Calculated properties

Q: What does AM05 give for B20 CoSi (P213) (+1% biaxial strain in the (001) plane) (remark: without LO-TO splitting)?
A: The maximum zone-center phonon frequency (no LO-TO splitting) is 449 cm-1.
In the lab, unstrained CoSi (B20 cubic, P213) shows a highest zone-centre phonon of 423.4 cm⁻¹ (single crystal, 40 K, inelastic neutron scattering).